Calculated properties

With PET-OMat-S (machine-learned potential), we obtain for a neutral missing P atom (site 1 of 6) in In2Ga5P6As in P1, triclinic (42-atom supercell, elemental reference states) a defect formation enthalpy ΔH_f of 2.2 eV.
Calculations on neutral antisite Sb on the Co sublattice in Ti2FeCoSb2 in R3m, rhombohedral (simulation box of 24 atoms) with r2SCAN+rVV10 yield a DOS within ~0.4 eV of E_F of 0.325 states/eV per atom, a net μ_spin per cell of 0.000 μB and a maximum spin magnetic moment on a single atom of 0.000 μB.
Calculations on A15 V3Pd in Pm-3n with HSE yield a cell volume per atom of 13 A^3/atom. In the lab, it shows a volume of 13.96 Å³/atom (diffraction).
Calculations on V2MoSe6 in C2/m, monoclinic with HISS (remark: doubtful) yield a DOS within ~0.2 eV of E_F of 0.148 states/eV per atom.